Simulation summary

We ran PBE on InAlP2 (space group P3m1) (on the lattice of GaAlP2) and found that its low-frequency dielectric constant is 10.9.

When w-BN (space group P63mc, No. 186) (+3% biaxial strain in the (0001) plane) is calculated with PBE+D3(BJ), the calculated E_gap is 5.42 eV. As measured, unstrained BN (phase not stated) has a band gap of 6.4 eV (300 K, indirect).

When CuIn2SnO6 (space group P-6m2) (at 20 GPa) is calculated with r2SCAN+rVV10 (remark: doubtful: the average over energy may be far from the value at the Fermi level itself, and can even change the other way), the density of states within about 0.2 eV of the Fermi energy is 0.123 states/eV per atom and the degree of spin polarisation around EF is -27.16 %.

We ran PBEsol on MgCdZn2O4 (space group P3m1, No. 156) (-1% uniaxial strain along [1-100]) and found that its average electron effective mass is 0.14 m0.

When CaB6 (space group Pm-3m, No. 221) is calculated with r²SCAN, the B0 is 155 GPa. In the lab, CaB6 (Pm-3m) shows a bulk modulus of 170 GPa (powder, synchrotron XRD in a diamond anvil cell at room temperature).

We ran vdW-DF-cx on m-ZrO2 and found that its average electron effective mass is 1.40 m0.

We ran PBE on Sn3HfO8 (space group Cmmm, No. 65) (on the lattice of Sn3GeO8) and found that its lowest optical phonon frequency at Γ (imaginary shown as negative) is 48.10 cm-1.

We ran LDA on a freestanding sheet of Sb2Te3 and found that its nearest-neighbor distance averaged over all atoms is 2.895 angstrom, its out-of-plane distance between the outermost atoms is 6.480 angstrom, its unit-cell parameter a is 4.198 angstrom, its cell parameter along the b axis is 10.29 angstrom and its mean first-shell distance ⟨R⟩ for the Te site is 3.030 angstrom.

When AsI3 (space group R-3, No. 148) (+1.6% uniaxial strain along [1-100]) is calculated with r2SCAN+D3(BJ) (remark: doubtful), the harmonic average of the effective mass of holes over crystal directions is 1.510 m0.

When TaV2MoSe6 (space group R3) (+2.25% biaxial strain in the (0001) plane, other dimensions held) is calculated with PBE (remark: doubtful), the density of states within about 0.2 eV of the Fermi energy is 0.408 states/eV per atom, the largest local magnetic moment (spin contribution) is 2.048 μ_B, the E_strain is 8.258 meV atom⁻¹ and the avg. in-plane stress (+ = tension) is 2.941 GPa.

We ran GW (G₀W₀@PBE) on cubic perovskite KTaO3 (+3% uniaxial strain along [110]) and found that its calculated smallest valence-to-conduction band gap at the same k-point is 3.870 eV. As measured, unstrained KTaO3 (Pm-3m) has a smallest direct gap of 4.15 eV (295 K, spectroscopic ellipsometry).

We ran r²SCAN on CaPdCoAs2 (space group P-4m2, No. 115) and found that its magnetic moment is 0.00 μB/atom.